Crystal & Symmetry & Case & expt. & Functional & Remark & Volume [A^3/atom] \\
\hline
orthorhombic WVZr & Imma, orthorhombic & under uniaxial strain of +1.2% in the [001] direction & - & r2SCAN meta-GGA & - & 17.5 \\
tetragonal AlCo2Zr & P4/mmm, tetragonal & ordered P4/mmm structure with 67% unlike-atom pairs & - & MACE-MPA-0 (machine-learned potential) & - & 13.9 \\
hexagonal Cu7Rh & P-6m2, hexagonal & at 7.5 GPa & - & GGA-PBEsol & - & 12.4 \\
CBr4N2S3 & Pna21 & - & - & optB88-vdW & - & 23.8 \\
BaPdO3 & P63/mmc & - & - & MACE-MPA-0 (machine-learned potential) & - & 15.4 \\
rhombohedral CaLaPO & R-3m, rhombohedral & - & - & r2SCAN meta-GGA & - & 22.9 \\
hexagonal PuSi2 & P6/mmm, hexagonal & - & PuSi2 (I41/amd): volume = 17.99 Å³/atom (diffraction) & r2SCAN meta-GGA & not the ground state; doubtful: the cell isn't fully relaxed & 18.5 \\
tetragonal Bi2Mg4O & I4/mmm, tetragonal & - & - & SevenNet-0 (machine-learned potential) & - & 22.2 \\
RbNbCl6 & C2/m & - & - & PET-OMat-S (machine-learned potential) & - & 32.3 \\
monoclinic HgBH5 & C2/c, monoclinic & - & - & SevenNet-l3i5 (machine-learned potential) & - & 10.7 \\
rhombohedral Co3FeSc2 & R-3m, rhombohedral & - & - & MACE-MPA-0 (machine-learned potential) & - & 13.9 \\
trigonal SiGe3 & P3m1, trigonal & (0001) in-plane biaxial strain of +3% & - & GFN1-xTB (tight binding) & - & 24.7 \\
SrMnSn & P4/nmm & at 1 GPa & SrMnSn (P4/nmm) at ambient pressure: volume = 28.01 Å³/atom (diffraction) & GAM & - & 28.9 \\
rhombohedral FeScO3 & R-3c, rhombohedral & - & - & SCAN+rVV10 & - & 10.6 \\
scheelite-type YVO4 & I41/a & -3% uniaxial strain along [001] & unstrained YVO4 (I41/amd): volume = 13.28 Å³/atom (diffraction) & r2SCAN meta-GGA & - & 11.7 \\
MgPt2Ni & P4/mmm & spins ferromagnetic & - & r2SCAN meta-GGA & - & 14.1 \\
rhombohedral Ca2LiNaBr6 & R3, rhombohedral & - & - & GGA-PBEsol & - & 28.7 \\
Ta2Nb2SiC2 & R3m & R3m order with 29% unlike pairs & - & GGA-PBEsol & - & 13.8 \\
cubic ZnMo2O4 & Fd-3m, cubic & under uniaxial strain of -0.75% in the [110] direction & - & GGA-PBEsol & - & 10.9 \\
trigonal Cd3HgSe3Te & P3m1, trigonal & - & - & PET-OMat-S (machine-learned potential) & - & 31.6 \\
tetragonal Ag2SrS2 & I4/mmm, tetragonal & - & - & PBEsol+D3 & - & 19.9 \\
W2Ir6SiGe3 & I4mm & - & - & MACE-MPA-0 (machine-learned potential) & - & 14.5 \\
cubic ZnCu6O8 & Fm-3m, cubic & under uniaxial strain of -1% in the [111] direction & - & SevenNet-l3i5 (machine-learned potential) & - & 12.6 \\
rhombohedral WS2 & R-3m, rhombohedral & - & WS2 (R3m): volume = 17.74 Å³/atom (diffraction) & rev-vdW-DF2 & - & 17.9 \\
orthorhombic Ga5Ru2Ba & Immm, orthorhombic & - & - & GGA-PBEsol & - & 19.2 \\
orthorhombic Sn2Pu & Cmmm, orthorhombic & - & - & PET-OMat-S (machine-learned potential) & doubtful: it relaxed to a cell whose proportions differ from the given one's by over 8% & 26.2 \\
Xe & Fmmm & - & - & PET-OMat-S+D3(BJ) (machine-learned potential) & - & 68.2 \\
orthorhombic Cu4AgPt3 & Pmm2, orthorhombic & under uniaxial strain of -1% in the [010] direction & - & HSE06 hybrid DFT & - & 14.0 \\
triclinic C10H10FeN4O10 & P-1, triclinic & at 3 GPa & C10H10FeN4O10 (P-1) at ambient pressure: volume = 10.39 Å³/atom (298 K, diffraction) & rVV10 & - & 8.7 \\
tetragonal Cu2RhTi & I4/mmm, tetragonal & under uniaxial strain of +3% in the [100] direction & - & MACE-MPA-0 (machine-learned potential) & - & 13.5 \\
trigonal Al2In4N3P3 & P3m1, trigonal & - & - & r2SCAN meta-GGA & - & 18.6 \\
monoclinic C20H28Br2O4 & P2_1/c, monoclinic & at 2 GPa & C20H28Br2O4 (P21/c) at ambient pressure: volume = 9.72 Å³/atom (100 K, diffraction) & optB88-vdW & - & 8.5 \\